DFT results

formula, symmetry, system, observed, theory, remark, formation energy [eV per atom]
monoclinic Nb₂TiVO₈, "Cm, monoclinic", -, -, DFT-PBEsol, -, -2.67
trigonal NbHfSTe₃, "P3m1, trigonal", -, -, r²SCAN+rVV10, -, -0.88
hexagonal Ti₃Ni₃Ge₂Si, "P6̄, hexagonal", -, -, DFT-r2SCAN, -, -0.72
tetragonal Ge₃ZrHf₂O₉, "P4/mmm, tetragonal", -, -, DFT (LDA), -, -2.45
orthorhombic BaSrZr₂O₆, "Cmmm, orthorhombic", -, -, SCAN, doubtful: it includes the strain energy of another functional's geometry, -3.67
cubic Pb₂NiWO₆, "Fm3̄m, cubic", -, -, DFT-r2SCAN, -, -1.72
La2HgGeO6, P4/mmm, -, -, MACE-MPA-0 (machine-learned potential), -, -2.06
hexagonal ScRh₆AsP₃, "P6̄, hexagonal", -, -, DFT-PBEsol, doubtful: it includes the strain energy of another functional's geometry, -0.85
orthorhombic HfTaTi₂Si₄, "Pmm2, orthorhombic", -, -, MACE-MPA-0 (machine-learned potential), -, -0.43
rhombohedral Y₃Sc₄N₇, "R3̄m, rhombohedral", "R3̄m-ordered, unlike-pair fraction 14%", -, SCAN, doubtful: it includes the strain energy of another functional's geometry, -2.09
tetragonal LaScAl₂O₆, "I4̄2m, tetragonal", -, -, SevenNet-0+D3(BJ) (machine-learned potential), -, -3.34
InAlP2, P3m1, -, -, DFT-PBEsol, -, -0.36
BiRuO3, P4mm, -, -, rev-vdW-DF2, -, -1.00
rhombohedral Au₅Bi, "R32, rhombohedral", -, -, vdW-DF2, -, 0.09
orthorhombic PtNiGeSi, "Pmn2₁, orthorhombic", -, -, r²SCAN+rVV10, doubtful: it includes the strain energy of another functional's geometry, -0.47
trigonal PbSi₃C₂Ge₂, "P3m1, trigonal", -, -, rVV10, -, 0.24
VHI, P63/mmc, -, -, DFT-PBEsol, doubtful: it includes the strain energy of another functional's geometry, 0.05
trigonal BeZnSeTe, "P3m1, trigonal", -, -, PET-MAD-S 1.6 (machine-learned potential), -, -0.61
HfZrTa2O8, Pmmm, -, -, MACE-MPA-0 (machine-learned potential), -, -3.13
hexagonal MgLiP, "P6̄2m, hexagonal", -, -, WC, doubtful: it includes the strain energy of another functional's geometry, -0.72
rhombohedral In₃GaSe₂S₂, "R3m, rhombohedral", -, -, PET-OMat-S+D3(BJ) (machine-learned potential), -, -0.55
tetragonal Sr₂TiIrO₆, "P4/mmm, tetragonal", -, -, MACE-MPA-0 (machine-learned potential), -, -2.52
rhombohedral Au₂NiSn₃, "R3̄c, rhombohedral", -, -, DFT (LDA), doubtful: it includes the strain energy of another functional's geometry, -0.22
zincblende GaN, "F4̄3m, cubic", -, GaN (P63mc): formation enthalpy = -100 kJ/mol, PET-MAD-S 1.6 (machine-learned potential), -, -0.67
orthorhombic CsScFeF₆, "Imma, orthorhombic", -, -, PBE+U, -, -3.50
trigonal Pb₃Hf₂SnO₉, "P3m1, trigonal", -, -, DFT-PBEsol, -, -2.28
monoclinic SnTi₂O₆, "C2, monoclinic", -, -, SevenNet-0 (machine-learned potential), -, -2.49
trigonal GaAl₂P₂N, "P3m1, trigonal", -, -, MACE-MPA-0 (machine-learned potential), -, -0.59
rhombohedral SiC, "R3m, rhombohedral", -, "SiC (cubic, beta, F-43m): formation enthalpy = -65.3 kJ/mol (298.15 K)", revPBE, doubtful: it includes the strain energy of another functional's geometry, -0.10
monoclinic Ni₃AuCu₂Sn₂, "Pm, monoclinic", -, -, revPBE, -, -0.02
monoclinic HfTi₂NbSi₈, "Pm, monoclinic", -, -, PET-OMAD-S (machine-learned potential), -, -0.63
TaIrO4, Cmmm, -, -, DFT-PBE, -, -1.77